r²SCAN run on Mn2CoSn (space group F-43m), +2% biaxial strain in the (111) plane (remark: doubtful: a reported test of magnetic order or of stability may not show what is said of it) finished: magnetic moment = 2.2 μB/atom [measured: unstrained Mn2CoSn (F-43m): saturation moment per atom = 0.745 μB (polycrystal, 5 K, SQUID)]
PBEsol run on VSi5C6 (space group P3m1) finished: magnetic moment = 0.1 μB/atom
LDA run on beta-NiMn, +3% uniaxial deformation along [111] finished: magnetic moment = 2.2 μB/atom
HSE12 run on ordered Ti0.5Hf0.5Zn2 (space group F-43m), fixed TiNbZn4 cell finished: magnetic moment = 0.4 μB/atom